Calculated properties

At the MACE-MPA-0 (machine-learned potential) level, ScGaAl2O6 in P-3m1, #164 shows a V/N of 10.3 Å³/atom.

At the revPBE level, Li2TaNbO6 in R3 shows a V/N of 11.2 Å³/atom.

Experiment gives unstrained InN (P63mc) a volume of 15.39 Å³/atom (diffraction). According to PBEsol, indium nitride in F-43m, #216 ((001)-plane biaxial strain: -0.8%) has a V/N of 15.4 Å³/atom.

In experiments on GaAs (F-43m), the volume is 22.59 Å³/atom (diffraction). According to Tersoff (force field), wurtzite GaAs in P63mc has a V/N of 22.6 Å³/atom.